DFT results

compound & symmetry & system & experiment & functional & remark & result \\
\hline
Au$_8$Sb & I4/mmm & (100) face, 8.9 Å thin film & - & r²SCAN+SOC & - & work function φ 4.96 eV \\
Ruddlesden-Popper Sr2TiO4 & I4/mmm & Ce substituting for Sr, 1 in 10 & - & GGA-PBEsol & - & ΔE$_{sub}$ -0.25 eV \\
NiCu$_5$ & Amm2 & (010) face, 7.5 Å thin film & - & r²SCAN+rVV10 & - & work function φ 4.43 eV \\
BaAu$_2$F$_{12}$ & P$\bar{4}$m2 & - & - & r²SCAN+D4 & doubtful: it includes the strain energy of another functional's geometry & E$_{form}$ -1.69 eV atom⁻¹ \\
Cu3Au-type MnPt$_3$ & - & - & volume 14.80 Å³/atom (diffraction) & DFT-LDA & - & volume per atom 14.2 Å3/atom \\
Ca$_2$Zn$_3$Ga$_4$Al & P$\bar{4}$m2 & - & - & r²SCAN+SOC & doubtful & mean density of states in a window of roughly ±0.4 eV centred on E$_F$ 0.265 states/eV per atom \\
La$_3$Co$_2$Sn$_7$ & P2/m & - & - & optPBE-vdW & - & mean density of states in a window of roughly ±0.4 eV centred on E$_F$ 0.692 states/eV per atom \\
TaNb$_2$SiC$_4$ & P3m1 & neutral tantalum-on-silicon antisite (Ta$_{\mathrm{Si}}$), 32 atoms per supercell & - & mTASK & - & mean density of states in a window of roughly ±0.4 eV centred on E$_F$ 0.334 states/eV per atom \\
Sc$_4$N$_2$Se$_3$ & C2/m & neutral scandium vacancy (V$_{\mathrm{Sc}}$) (11-fold site), 27 atoms per supercell & - & MS-PBEl & doubtful: the moment doesn't fit the electron count, so bands are partly filled on this k-mesh & total magnetic moment per cell 1.366 Bohr magnetons; largest local spin magnetic moment μ$_{spin}$ 0.505 Bohr magnetons \\
TaRh$_2$ & Cmcm & - & - & r²SCAN+SOC & doubtful: it includes the strain energy of another functional's geometry & E$_{form}$ -0.58 eV atom⁻¹ \\
PrSF & P4/nmm & (100) surface, 3.9 Å film & - & GGA-PBEsol & - & average nearest-neighbor distance ⟨d$_{NN}$⟩ 2.505 Å; film thickness t from the outermost nuclear positions 2.918 Å; shortest interatomic distance d$_{min}$ 2.413 Å \\
strontium tellurate & P2/c & (010) face, 18.1 Å thin film & - & HISS & - & calculated band gap 4.80 eV \\
ordered Hg$_{0.5}$Zn$_{0.5}$Se & P3m1 & neutral interstitial mercury (Hg$_{\mathrm{i}}$), vs. pure elements, 48 atoms/cell & - & MACE-MPA-0 (machine-learned potential) & - & formation energy 1.24 eV \\
Rb$_2$TiCl$_4$Br$_2$ & I4/mmm & selenium substituting for chlorine (Se$_{\mathrm{Cl}}$), 1 of 16 replaced & - & r2SCAN meta-GGA & - & total magnetic moment per cell 1 Bohr magnetons; largest local spin magnetic moment μ$_{spin}$ 0.533 Bohr magnetons \\
Sr$_4$N$_2$FBr & C2/m & - & - & r2SCAN meta-GGA & - & volume per atom 21.7 Å3/atom \\
ordered CdSnP$_{0.5}$As$_{1.5}$ & C2 & - & - & SevenNet-0 (machine-learned potential) & - & bulk modulus B$_0$ 47 GPa \\
V$_4$Al$_3$ & I4/mmm & - & - & GGA-PBEsol & - & mean density of states in a window of roughly ±0.2 eV centred on E$_F$ 0.609 states/eV per atom; Voigt–Reuss–Hill shear modulus 95.25 GPa; Young's modulus (Voigt–Reuss–Hill average) 235.7 GPa; C$_{11}$ 243.3 GPa; C$_{12}$ 117.6 GPa; C$_{13}$ 96.30 GPa \\
HfZr$_2$Pd & P4/mmm & - & - & vdW-DF-cx & - & mean density of states in a window of roughly ±0.4 eV centred on E$_F$ 0.922 states/eV per atom \\
Rb$_2$AgNiF$_6$ & Fm$\bar{3}$m & - & - & HSE06 hybrid DFT & - & magnetic moment per atom 0.10 μB/atom \\
V$_2$W & P$\bar{3}$m1 & (10$\bar{1}$0) face, 7.3 Å thin film & - & HSE06 hybrid DFT & - & mean density of states in a window of roughly ±0.2 eV centred on E$_F$ 0.770 states/eV per atom \\
strontium trisulfide & P$\bar{4}$2$_1$m & (100) face, 10.0 Å thin film & - & evGW0@PBEsol & - & calculated band gap 3.33 eV \\
FeCoZn & I4mm & - & - & GGA-PBEsol & - & C$_{12}$ 138.1 GPa; C$_{13}$ 158.7 GPa; C$_{33}$ 192.4 GPa; C$_{44}$ 130.0 GPa; largest local spin magnetic moment μ$_{spin}$ 2.412 Bohr magnetons; VRH Poisson's ratio 0.334 \\
Pd$_6$AuIn$_8$ & R$\bar{3}$ & (11$\bar{2}$0) face, 7.8 Å thin film & - & r2SCAN meta-GGA & - & mean density of states in a window of roughly ±0.2 eV centred on E$_F$ 0.402 states/eV per atom \\
SnTeS$_4$ & P2/m & 2D sheet, 4-layer & - & rVV10 & - & cleavage energy E$_{cl}$ 0.38 J/m² \\
Na$_2$MnTiS$_4$ & P2/m & copper substituting for manganese (Cu$_{\mathrm{Mn}}$), 1 of 4 replaced & - & r²SCAN+rVV10 & - & mean density of states in a window of roughly ±0.4 eV centred on E$_F$ 0.243 states/eV per atom; spin polarization P close to the Fermi level 23.63 %; total magnetic moment per cell 3.874 Bohr magnetons; largest local spin magnetic moment μ$_{spin}$ 4.264 Bohr magnetons \\
ordered LuTa$_{0.5}$Nb$_{0.5}$O$_4$ & C2 & - & - & SevenNet-l3i5 (machine-learned potential) & - & volume per atom 12.1 Å3/atom \\
Au2Ag3 & I4/mmm & Ni substituting for Ag (next to 4 Ag and 8 Au), 1 in 15 & - & r2SCAN meta-GGA & - & mean density of states in a window of roughly ±0.4 eV centred on E$_F$ 0.315 states/eV per atom \\
ordered VNi$_4$Al$_{0.5}$Ga$_{0.5}$ & P$\bar{1}$ & - & - & HSE06 hybrid DFT & - & volume per atom 11.2 Å3/atom \\
ScHf$_2$Zn$_9$ & - & (100)-oriented slab, thickness t ≈ 8 Å (ordered-cell indices), Hg substitution at the outermost Zn sites & - & HSE06 hybrid DFT & - & work function φ 4.29 eV \\
ZrTiPd & P4/nmm & - & - & BEEF-vdW & - & E$_{form}$ -0.43 eV atom⁻¹ \\
zincblende iron mononitride & F$\bar{4}$3m & - & - & TM & - & calculated band gap 0.00 eV \\
ordered Cd$_{0.2}$Zn$_{0.8}$Se$_{0.4}$Te$_{0.6}$ & Cm & neutral selenium vacancy (V$_{\mathrm{Se}}$) (next to 2 Cd and 2 Zn), vs. pure elements, 30 atoms/cell & - & HSE06 hybrid DFT & doubtful: it includes the strain energy of another functional's geometry & formation energy 3.01 eV \\